Computed values

## CrRh<sub>4</sub> (I4/m, #87)
r²SCAN results
lattice constant a: 5.987 Å
lattice constant c: 3.805 Å
density: 11.29 g/cm³
mean distance to the nearest neighbour: 2.668 Å

## Ti<sub>4</sub>Bi<sub>2</sub>Sb<sub>5</sub>As (Amm2, #38), (010) plane strained biaxially by +2.4%
r²SCAN results
lattice constant a: 5.981 Å
lattice constant b: 9.344 Å
lattice constant c: 9.652 Å
density: 7.961 g/cm³
mean distance to the nearest neighbour: 2.873 Å
shortest distance from Bi to its first shell of neighbours: 2.880 Å

## Ag2ZnGeTe4 (I-4)
revM11 results
calculated band gap: 4.8 eV

## luzonite-type In<sub>0.25</sub>Ga<sub>0.75</sub>N
SevenNet-0 (machine-learned potential) results
volume: 13 Å³ per atom

## MnRuAs<sub>4</sub> (P2/m, #10)
vdW-DF-cx results
density of states within about 0.2 eV of the Fermi level: 0.319 states/eV per atom
spin polarisation near the Fermi level: -92.66 %
largest spin moment on one atom: 1.071 μB

## TaW (Cmme, #67)
HSEsol results
density of states within about 0.2 eV of the Fermi level: 0.564 states/eV per atom
mean Fermi velocity: 6.772 10⁵ m/s

## AuIn (Pm-3m, #221)
r2SCAN+rVV10 results
density of states within about 0.2 eV of the Fermi level: 0.399 states/eV per atom
mean Fermi velocity: 11.83 10⁵ m/s

## ordered Ge<sub>0.1</sub>Si<sub>0.9</sub> (R3m, #160)
PBEsol results
lowest optical phonon at the zone centre (negative if imaginary): 68.22 cm⁻¹

## Ba<sub>2</sub>Al<sub>7</sub>Ge (P-4m2, #115)
HSE06 results
volume: 23 Å³ per atom

## calcium indate (CaIn<sub>2</sub>O<sub>4</sub>) (Fd-3m, #227), using the CaY<sub>2</sub>O<sub>4</sub> cell parameters
DD-r2SCANH+SOC results
calculated band gap: 4.1 eV
lab value: unstrained CaIn2O4 (Pnma): band gap = 3.2 eV (powder, approximate, RuO2-loaded photocatalyst)

## MgMoF<sub>6</sub> (R-3, #148)
LDA results
density of states within about 0.2 eV of the Fermi level: 0.870 states/eV per atom
spin polarisation near the Fermi level: 100 %
largest spin moment on one atom: 1.622 μB

## Y4O (Pm-3m)
PBEsol results
volume: 23 Å³ per atom

## RhPtZnCd (Pmmm)
HSE06 results
remark: doubtful
mean Fermi velocity: 7.935 10⁵ m/s

## Nb<sub>2</sub>CrZn (P4/mmm, #123)
HSE06 results
volume: 15 Å³ per atom

## AlBN<sub>2</sub> (R3m, #160), at p = 4.5 GPa
PBEsol results
remark: without LO-TO splitting
highest zone-center phonon: 1039 cm⁻¹

## Rb<sub>2</sub>SeCl<sub>4</sub>I<sub>2</sub> (I4/mmm, #139)
r2SCAN+D4 results
remark: doubtful: it includes the strain energy of another functional's geometry
formation energy: -1.2 eV per atom

## HgBr2 (P3m1)
HSE06 results
calculated band gap: 2.6 eV
lab value: HgBr2 (Cmc21): band gap = 3.5 eV (end member of Hg(BrxI1-x)2)

## BaYBS<sub>4</sub> (C2/m, #12)
PBEsol results
electron effective mass: 0.62 electron masses

## InSnSb (P3m1, #156)
PBEsol results
formation energy: 0.0 eV per atom

## KRhTe2 (P-3m1)
MACE-MPA-0 (machine-learned potential) results
formation energy: -0.6 eV per atom

## CdSn3O4 (Amm2)
rVV10 results
volume: 18 Å³ per atom

## Pb<sub>3</sub>Sn<sub>3</sub>Se<sub>2</sub>Te<sub>4</sub> (C2/m, #12), (010) plane strained biaxially by +1.5%
r²SCAN results
lattice constant a: 19.91 Å
lattice constant b: 4.437 Å
lattice constant c: 9.145 Å
density: 6.973 g/cm³
mean distance to the nearest neighbour: 3.071 Å
shortest distance from Se to its first shell of neighbours: 2.908 Å

## Na2TlInF6 (R3), +1.5% shear strain between [0001] and [11-20]
HSE06 results
calculated smallest direct gap: 5.522 eV

## hafnium trisulfide (HfS<sub>3</sub>) (P2<sub>1</sub>/m, #11), ε_[100] = +3%, uniaxial
rMGGAC results
calculated band gap: 1.6 eV
lab value: unstrained HfS3 (monoclinic P2_1/m, P21/m): band gap = 2.45 eV (single crystal, UV-VIS absorption)

## TaRuVN<sub>3</sub> (P3, #143)
HSE06 results
calculated band gap: 0.0 eV

## Ba<sub>2</sub>Zn<sub>2</sub>SiPb (P-6m2, #187), +2.25% shear, axes [1-100] and [11-20]
PET-OMat-S (machine-learned potential) results
remark: without LO-TO splitting
highest zone-center phonon: 211 cm⁻¹

## TeS2 (R-3m), -1% biaxial strain in the (0001) plane
DD-PBE0 results
calculated smallest direct gap: 0.963 eV

## yttrium pentaphosphide (YP<sub>5</sub>) (P2<sub>1</sub>/m, #11), ε_[010] = +1.6%, uniaxial
SG4 results
energy relative to the unstrained cell: 2.287 meV/atom
uniaxial stress, positive in tension: 2.419 GPa

## InGa<sub>4</sub>Al<sub>3</sub>Sb<sub>8</sub> (R3m, #160)
PET-OMat-S (machine-learned potential) results
formation energy: -0.1 eV per atom

## LiCaCoH6 (F-43m), -1% biaxial strain in the (110) plane
r²SCAN results
energy relative to the unstrained cell: 0.523 meV/atom
mean in-plane stress, positive in tension: -0.998 GPa

## AgMnO2 (C2/m)
r²SCAN results
remark: not the ground state; without LO-TO splitting
highest zone-center phonon: 640 cm⁻¹

## VCo<sub>3</sub>Al<sub>2</sub> (P4/mmm, #123), using the ZrCo<sub>3</sub>Al<sub>2</sub> cell parameters
rVV10 results
magnetic moment: 0.4 μB per atom